DFT results

r2SCAN+D3(BJ) gives InAl2GaAsSb3 [Pm] a formation energy per atom of -0.26 eV atom⁻¹. MS-PBEl predicts that LaTiAu2Ga [I-4m2] has a formation energy per atom of -0.68 eV atom⁻¹. rev-vdW-DF2 gives Ba2AuCu [P4/mmm] (remark: doubtful: it includes the strain energy of another functional's geometry) a formation energy per atom of -0.35 eV atom⁻¹. TM gives NaRa2O6Cl [Fm-3m] a formation energy per atom of -1.33 eV atom⁻¹. vdW-DF-cx predicts that TiMoCu6 [P4/mmm] (remark: doubtful: it includes the strain energy of another functional's geometry) has a formation energy per atom of 0.20 eV atom⁻¹. LDA gives CsRbHfCl2I4 [Cm] (remark: doubtful: it includes the strain energy of another functional's geometry) a formation energy per atom of -1.74 eV atom⁻¹. r2SCAN+rVV10 gives Ag2P2O7 [C2/m] a formation energy per atom of -1.58 eV atom⁻¹. r2SCAN gives B19 MoRh a formation energy per atom of -0.19 eV atom⁻¹. WC predicts that SnCdHgZnS4 [Pm] (remark: doubtful: it includes the strain energy of another functional's geometry) has a formation energy per atom of -0.44 eV atom⁻¹. LDA gives Ge3Se2Te [C2/c] a formation energy per atom of -0.21 eV atom⁻¹. SevenNet-l3i5 (machine-learned potential) predicts that TiRu4Pt [F-43m] has a formation energy per atom of -0.09 eV atom⁻¹. r2SCAN gives TaPd6Al [P4/mmm] a formation energy per atom of -0.60 eV atom⁻¹. PET-OMat-S (machine-learned potential) predicts that V2S5 [C2/c] has a formation energy per atom of -0.56 eV atom⁻¹. SCAN gives TiAl2Si [Cmcm] a formation energy per atom of -0.31 eV atom⁻¹. LDA gives SrNbIr2Al [I-4m2] a formation energy per atom of -0.55 eV atom⁻¹. MS0 gives BaAlGaPo4 [I222] (remark: doubtful: it includes the strain energy of another functional's geometry) a formation energy per atom of -0.59 eV atom⁻¹. rMS-RPBEl predicts that ScTiCu4GaAl [P4/mmm] has a formation energy per atom of -0.38 eV atom⁻¹. MACE-MPA-0 (machine-learned potential) predicts that VHf2NbC4 [Pmmm] has a formation energy per atom of -0.69 eV atom⁻¹. PBEsol gives HfVN2 [Pmmn] (remark: not the ground state; doubtful) a formation energy per atom of -1.46 eV atom⁻¹. TM gives ZrIrZnIn [F-43m] a formation energy per atom of -0.48 eV atom⁻¹. LDA gives MgHg3Se3Te [P3m1] (remark: doubtful: it includes the strain energy of another functional's geometry) a formation energy per atom of -0.42 eV atom⁻¹. OFR2 predicts that Sc2Se3 [R-3c] has a formation energy per atom of -1.80 eV atom⁻¹. MACE-MPA-0 (machine-learned potential) gives Hf3ZrB2S2 [P3m1] a formation energy per atom of -1.23 eV atom⁻¹. LDA gives BaSrAuSb [F-43m] a formation energy per atom of -0.93 eV atom⁻¹. HSE06 predicts that RbLiBr2 [R-3m] has a formation energy per atom of -1.74 eV atom⁻¹. PBEsol predicts that BaPdO3 [P63mc] has a formation energy per atom of -1.56 eV atom⁻¹. r2SCAN gives CuBSSe [I212121] a formation energy per atom of -0.32 eV atom⁻¹. MACE-MPA-0+D3(BJ) (machine-learned potential) gives CaBi2O4 [C2/m] a formation energy per atom of -1.93 eV atom⁻¹. PET-OMat-S (machine-learned potential) gives Zn3SnS4 [I-42m] a formation energy per atom of -0.60 eV atom⁻¹. Experiment gives CdAl2O4 (Fd-3m) a formation enthalpy of -1917 kJ/mol (298 K, Kubaschewski's thermochemical tables). r2SCAN predicts that cadmium aluminate [P-42m] has a formation energy per atom of -2.58 eV atom⁻¹. r2SCAN+D3(BJ) predicts that LuAuO2 [P63/mmc] has a formation energy per atom of -2.43 eV atom⁻¹. LDA predicts that NiCu3 [Pmmm] (remark: doubtful: it includes the strain energy of another functional's geometry) has a formation energy per atom of 0.02 eV atom⁻¹.